First-principles data

Q: What does r2SCAN+rVV10 give for TlPbSeCl (P4/nmm)?
A: The volume is 30 Å3/atom.

Q: What does r2SCAN give for Zn2Pt3O8 (C2/m)?
A: The theoretical bandgap energy is 1.5 eV.

Q: What does a model fitted to full electron-phonon transport (PBEsol, on bands fitted to HSE06's, with spin-orbit coupling) give for 2H-PbI2 (P-3m1) (carriers: electrons)?
A: The n-type PF_max (averaged over directions, model fitted to full electron-phonon matrix elements) is 3.5 μW/(cm K²).

Task: estimate the an optimally tuned hybrid result for KNO (C2/m).
Answer: theoretical bandgap energy 5.9 eV

Task: estimate the r2SCAN+rVV10 result for KMo3Se9 (P1).
Answer: magnetic moment 0.0 μB/atom

Q: What does r2SCAN give for SrPt2Si2 (I4/mmm)?
A: The magnetic moment is 0.0 μB/atom.

Q: What does r2SCAN give for Ag3NbS4 (P-43m)?
A: The density ρ is 4.08 g cm⁻³, the energy relative to competing phases is -20 meV per atom and the energy of cohesion is 3.92 eV atom⁻¹.

Task: estimate the PBE result for TlSbSeS (R3m).
Answer: density ρ 6.48 g cm⁻³, energy relative to competing phases 11 meV per atom and energy of cohesion 2.93 eV atom⁻¹

Task: estimate the r2SCAN+rVV10 result for Pd3H4 (R-3m).
Answer: magnetic moment 0.0 μB/atom

Task: estimate the r2SCAN+rVV10 result for Ba3B2S6 (R-3c).
Answer: volume 26 Å3/atom

Task: estimate the r2SCAN+rVV10 result for GeS (Cmc21).
Answer: heat of formation -0.2 eV atom⁻¹
In the lab, GeS (Pnma) shows a formation enthalpy of -69 kJ/mol (298 K).

Q: What does r2SCAN+rVV10, for one domain at 0 K give for zinc-blende magnesium monosulfide?
A: The magnitude of d33 along [001] is 0.0 pC/N.

Task: estimate the HSE06 result for LiAu2I3 (Fmmm).
Answer: theoretical lowest direct bandgap 2.59 eV

Task: estimate the r2SCAN result for CaRh (Pm-3m).
Answer: heat of formation -0.3 eV atom⁻¹

Task: estimate the r2SCAN result for Fe2Se3 (Imm2).
Answer: me* 2.18 m₀

Q: What does r2SCAN+rVV10 give for Ga2TeSe2 (Cc)?
A: The heat of formation is -0.6 eV atom⁻¹.

Task: estimate the DD-r2SCANH with spin-orbit coupling result for RbBa4Sb3O (I4/mcm).
Answer: DD-r²SCANH Eg(min. direct) − Eg(fundamental) 0.11 eV

Task: estimate the r2SCAN result for Fe3N (C2221).
Answer: volume 10 Å3/atom
When Fe3N (P6322) is measured, the volume is 10.58 Å³/atom (diffraction).

Task: estimate the r2SCAN result for LiAuAs (F-43m).
Answer: magnetic moment 0.0 μB/atom

Q: What does r2SCAN give for MgRuB (P6_222)?
A: The volume is 13 Å3/atom.

Q: What does r2SCAN+rVV10, averaged at 300 K give for Ca2Pb4Se3Br6 (P-3m1)?
A: The average effective mass of holes is 0.50 m₀.

Task: estimate the r2SCAN+rVV10 result for K2NaH3 (P-3m1).
Answer: density ρ 1.51 g cm⁻³, energy relative to competing phases 30 meV per atom and energy of cohesion 1.94 eV atom⁻¹

Task: estimate the r2SCAN result for NaZrTe2 (R-3m).
Answer: heat of formation -1.1 eV atom⁻¹

Q: What does r2SCAN+rVV10 give for LuHf2Ru3Si3 (Ima2)?
A: The volume is 16 Å3/atom.

Task: estimate the HSE06, on the structure from r2SCAN, of the electrons alone, at long wavelengths result for M'-yttrium orthotantalate (P2/c).
Answer: birefringence at the HSE06 level 0.084 and HSE06 refractive index 2.020

Task: estimate the r2SCAN+D4 result for ZrCl2F (Cmcm).
Answer: density ρ 3.13 g cm⁻³, energy relative to competing phases 150 meV per atom and DOS at the Fermi level 0.09 per eV per atom

Task: estimate the r2SCAN, from the optical spectrum result for LiSn (Pm-3m).
Answer: Drude plasma frequency 9.21 eV

Q: What does r2SCAN+rVV10 give for Li2AlCl5 (P2_1)?
A: The maximum electromechanical coupling coefficient k_t² is 7.8 %, the piezoelectric charge coefficient d33 along the direction of its maximum is 14.7 pC/N, the maximum longitudinal piezoelectric stress coefficient is 0.27 C/m2, the highest e31,f of a substrate-clamped film is 0.18 C/m2, the piezoelectric voltage coefficient g33 along the direction of its maximum is 344.0 mV m/N and the largest ratio of the squared effective piezoelectric coefficient e31,f to the absolute permittivity is 0.9 GPa.

Q: What does r2SCAN give for Li5AgAs2 (I-42d)?
A: The me* is 0.45 m₀.

Task: estimate the PBEsol result for Zn2(NH2)F3 (Cm).
Answer: density ρ 3.54 g cm⁻³

Q: What does PBEsol give for Ta5Mo2B4C4 (Immm)?
A: The volume is 10 Å3/atom.

Q: What does r2SCAN give for ScFeZnGa4 (P4/mmm)?
A: The rms Fermi velocity is 3.78 10⁵ m/s.